Simulation summary

1. KO3Ta (Pm-3m, cubic), biaxially strained by +0.5% in the (110) plane: DFT (PBEsol) electron effective mass 0.39 electron masses; vs measured: unstrained KO3Ta (perovskite, Pm-3m): electron mass = 0.69 m_e
2. ZrO2 (Pca21): mBJ electron effective mass 1.42 electron masses
3. Cs2PtTeO6 (P-3m1): r2SCAN meta-GGA elastic constant C44 2.47 GPa, Poisson's ratio (Hill average) 0.330
4. L12 TiPd3 (Pm-3m), +2.4% biaxial strain in the (111) plane: r2SCAN meta-GGA volume 15 Å³ per atom; vs measured: unstrained TiPd3 (Pm-3m): volume = 13.94 Å³/atom (diffraction)
5. AlTa5 (Cmmm, orthorhombic): DFT (PBEsol) density of states within about 0.2 eV of the Fermi level 0.937 states/eV per atom
6. AlNTi2 MAX phase, biaxially strained by -1.5% in the (11-20) plane: DFT (PBEsol) computed band gap 0.0 eV; vs measured: unstrained AlNTi2 (MAX phase, P63/mmc): band gap = 0 eV (a metal, no gap)
7. BaGeHgSr (P-43m, cubic): SevenNet-l3i5 (machine-learned potential) bulk modulus 27 GPa
8. AgB2LiS4 (I-4, tetragonal): DFT (PBEsol) volume 15 Å³ per atom
9. CdI2O2Sr2 (C2/m, monoclinic): DFT-LDA hole mass (harmonic mean over directions) 1.099 m_e, shear modulus (Hill average) 20.28 GPa, Young's modulus (Hill average) 52.98 GPa, Poisson's ratio (Hill average) 0.306, longitudinal speed of sound in a polycrystal 3.587 km/s
10. Mn2FeAl (Fm-3m): DFT (PBEsol) (remark: not the ground state) computed band gap 0.0 eV
11. ScAlTa2O8 (P2): DFT (PBEsol) density 7.178 g/cm³, mean distance to the nearest neighbour 1.929 Å, lattice constant a 4.655 Å, lattice constant b 5.586 Å, lattice constant c 4.998 Å, β of the conventional cell 90.06 °
12. IrNi5TaTi (Pmm2, orthorhombic): r2SCAN meta-GGA lattice constant a 3.649 Å, lattice constant b 3.712 Å, lattice constant c 7.242 Å, density 12.10 g/cm³, mean distance to the nearest neighbour 2.551 Å, shortest distance from Ir to its first shell of neighbours 2.568 Å
13. Ir2Si2Sr (I4/mmm, tetragonal), uniaxially strained by -3% along [100]: HSEsol computed band gap 0.0 eV
14. CoCu8Fe (Cmmm, orthorhombic): r2SCAN meta-GGA density 9.012 g/cm³, mean distance to the nearest neighbour 2.507 Å, lattice constant a 3.575 Å, lattice constant b 18.27 Å, lattice constant c 3.517 Å, mean distance from the Cu site to its 12 nearest neighbours 2.530 Å
15. C9H3Br2NO2S (C2/c): HSE06+D3(BJ) formation energy -0.1 eV per atom
16. MgAgCd2Te4 (Ama2): vdW-DF-cx (remark: doubtful: it includes the strain energy of another functional's geometry) formation energy -0.3 eV per atom